DFT results

Compound  Symmetry  System  Method  Remark  Atomic volume [A^3/atom]  lab value
Ni3Pt2Sn4  P3m1  -  PBEsol  -  17.2  -
CuInSn  P4mm  at 2 GPa  SCAN  -  20.0  -
Cr3Rh13  Amm2  external pressure of 16 GPa  PBEsol  doubtful  12.5  -
CoIrMgZr  P-43m  -  PBEsol  -  15.4  -
NiSc  Pm-3m  -  r2SCAN  -  15.6  volume 15.94 Å³/atom (diffraction)
Ga2Ni3Pd3  Pmmm  -  r2SCAN  -  13.0  -
lanthanum tantalate  Pbca  (001) in-plane biaxial strain of -2.4%  PET-OMAD-S (machine-learned potential)  -  13.9  unstrained LaTaO4 (Pbca): volume 13.66 Å³/atom (diffraction)
Eu2SeSnTe2  Immm  -  SevenNet-0 (machine-learned potential)  -  33.3  -
GaMn6Pb5Zr  P-6m2  -  PBEsol  not the ground state  17.4  -
Ca2I6Mn  P-31m  external pressure of 0.5 GPa  LDA  -  34.2  -
CoV  P4/nmm  -  PBEsol  -  11.5  -
sulfur  C2/c  external pressure of 8 GPa  PET-OMAD-S+D3(BJ) (machine-learned potential)  -  17.3  S (Fddd) at ambient pressure: volume 25.52 Å³/atom (diffraction)